Calculated properties

Crystal; Space group; Case; Method; Remark; Result; observed
BeCuGe2As4; I-42m; -; PET-OMat-S (machine-learned potential); without LO-TO splitting; highest zone-center phonon frequency 509 cm⁻¹; -
Ti2AgIn; P4/mmm; -; SevenNet-l3i5 (machine-learned potential); -; bulk modulus 104 GPa; -
paramontroseite vanadium dioxide; Pnma; -; r2SCAN; -; volume 10.5 Å³ per atom; volume = 11.21 Å³/atom (diffraction)
LaSbS2F2; Pmn21; +1.5% biaxial strain in the (001) plane; mBJ; -; computed band gap 2.42 eV; -